AgZnNbO4 in I-4, tetragonal, -0.75% biaxial strain parallel to (001) by SG4 -> volume 16 Å³/atom
Ca2PtO4 in Cmmm, orthorhombic, pressurized to 6 GPa by DFT-HSE06 -> volume 14 Å³/atom
ScInAl2O6 in P-3m1, trigonal by LAK -> volume 11 Å³/atom
Ca2GeAs2 in Cmc21, orthorhombic by PET-OMat-S (machine-learned potential) -> volume 25 Å³/atom
Ba3ZnP2O in P4/mmm, tetragonal, pressurized to 3 GPa by DFT-r2SCAN -> volume 29 Å³/atom
Al4SiC4 in P63mc, -3% biaxial strain in the (0001) plane by DFT-HSE06 -> volume 11 Å³/atom; vs expt.: unstrained Al4SiC4 (P63mc): volume 11.20 Å³/atom (298 K, diffraction)
C4Cl4S3 in P-1, triclinic by DFT (LDA) -> volume 18 Å³/atom; vs expt.: volume 21.18 Å³/atom (180 K, diffraction)
ordered CuIn0.5Al0.5O2 in P2/m, monoclinic, -1% biaxial strain parallel to (100) by SevenNet-l3i5 (machine-learned potential) -> volume 12 Å³/atom
alpha-Ti by SCAN -> volume 17 Å³/atom; vs expt.: volume 17.64 Å³/atom (diffraction)
TaPt8 in I4/mmm, tetragonal by PET-OMat-S (machine-learned potential) -> volume 16 Å³/atom
MnMgGe in I4mm, tetragonal by DFT-PBEsol -> volume 15 Å³/atom; vs expt.: MnMgGe (P4/nmm): volume 17.14 Å³/atom (diffraction)
ordered Al0.5Ga0.5Te in Cm, monoclinic by rVV10 -> volume 32 Å³/atom
RbLi2InF6 in R-3, rhombohedral by DFT-PBEsol -> volume 16 Å³/atom
Zn6TeS5 in P31m, trigonal by DFT-PBEsol -> volume 21 Å³/atom
MgY2 in I4/mmm by DFT-PBEsol -> volume 28 Å³/atom
ZnCdMnNbO6 in P1, triclinic, ferromagnetic order by HISS -> volume 11 Å³/atom